Calculated properties

orthorhombic GaIn2Sb3 (gallium indium antimonide) (Cmcm) by GGA-PBEsol → computed band gap 0.00 eV
tetragonal Ta-Ni-Al compound TaNiAl2 (I4/mmm) by GGA-PBE → lattice constant a 3.888 Å, lattice constant c 7.869 Å, density 8.195 g/cm³, mean distance to the nearest neighbour 2.749 Å
tetragonal CuSn3O4 (copper tin oxide) (P4mm), (001) biaxial strain, ε = +3% by r2SCAN+rVV10 → density of states within about 0.2 eV of the Fermi level 0.226 states/eV per atom
tetragonal CoVSi2 (cobalt vanadium silicide) (P4/mmm) by r²SCAN → volume 11.5 Å³/atom
tetragonal GeCO4 (P4/nbm) by MACE-MPA-0 (machine-learned potential) → formation energy -0.91 eV/atom
rhombohedral GeSb2Te4 (R-3m) by r2SCAN+rVV10 → density of states within about 0.2 eV of the Fermi level 0.333 states/eV per atom, energy relative to the I-4m2 structure 19.39 meV/atom
Bi7Sb (R3m), +1% uniaxial strain along [0001] by BLYP (remark: doubtful: it relaxed to a cell whose proportions differ from the given one's by over 8%) → computed band gap 0.00 eV
InGa2PBi2 (I-4m2), -3% biaxial strain in the (001) plane by GGA-PBEsol → lattice constant a 4.191 Å, lattice constant c 19.45 Å, density 6.835 g/cm³, mean distance to the nearest neighbour 2.593 Å, shortest distance from P to its first shell of neighbours 2.447 Å, longest distance from P to its first shell of neighbours 2.447 Å
2H-WSe2 by PBE+D3(BJ) → lowest optical phonon at the zone centre (negative if imaginary) 26.56 cm⁻¹, mean electronic relative permittivity 13.08, long-wavelength refractive index (mean over directions) 3.616 [experiment: refractive index = 4.5]
Na3PSe3 (P213) by GGA-PBE → volume 25.7 Å³/atom
Pb2TiSnO6 (P4/mmm) by PBE+U (remark: doubtful) → hole mass (harmonic mean over directions) 1.473 m_e
MoTe2 (molybdenum telluride), sheet, uniaxial strain εyy = +1.5%, y in-plane and ⊥ shortest lattice vector by HSE06@PBE → electron affinity 3.31 eV
tetragonal Li-Ag-Sn compound LiAg2Sn (P42/mmc) by r²SCAN → formation energy -0.09 eV/atom
hexagonal GaBSb2 (P-6m2) by r²SCAN → density of states within about 0.2 eV of the Fermi level 0.424 states/eV per atom, mean Fermi velocity 8.267 10⁵ m/s
trigonal FeSe2 (iron selenide) (P-3m1) by LDA (remark: not the ground state; doubtful: it includes the strain energy of another functional's geometry) → formation energy -0.30 eV/atom [experiment: FeSe2 (Pnnm): formation enthalpy = -108.7 kJ/mol (powder, 298.15 K, assessed thermochemical data)]
trigonal ordered Mg0.5Zn0.5Te (P3m1), (0001) biaxial strain, ε = +0.8% by GGA-PBEsol → lowest optical phonon at the zone centre (negative if imaginary) 34.30 cm⁻¹
tetragonal TiWMo2Si8 (titanium tungsten molybdenum silicide) (I-4m2) by GGA-PBE → density 6.512 g/cm³, mean distance to the nearest neighbour 2.629 Å, lattice constant a 4.557 Å, lattice constant c 15.92 Å, mean distance from the Ti site to its 10 nearest neighbours 2.633 Å
rhombohedral ordered Si3.5Ge1.5C2 (R3m), at 1 GPa by LDA → density of states within about 0.4 eV of the Fermi level 0.239 states/eV per atom
hexagonal InB2N3 (P-6m2), keeping the GaB2N3 lattice by r2SCAN+D3(BJ) → mean distance to the nearest neighbour 1.764 Å, mean distance from the In site to its 3 nearest neighbours 2.307 Å
trigonal Au4Ag5Sb3 (gold silver antimonide) (P3m1) by PET-OMat-S (machine-learned potential) (remark: without LO-TO splitting) → highest zone-center phonon 123 cm-1
BiSb3Se4Te2, sheet, biaxial in-plane strain ε = -1.6% by GGA-PBE → electron affinity 4.60 eV
scheelite-type CrYO4, (001) biaxial strain, ε = -2% by SCAN → magnetic moment 0.17 μB/atom
hexagonal ordered Ge0.75Sn0.25 (P63mc) by GFN1-xTB (tight binding) (remark: without LO-TO splitting) → highest zone-center phonon 248 cm-1
cubic MgIr2Ge (magnesium iridium germanide) (Fm-3m) by vdW-DF-cx → density of states within about 0.2 eV of the Fermi level 0.317 states/eV per atom, mean Fermi velocity 3.078 10⁵ m/s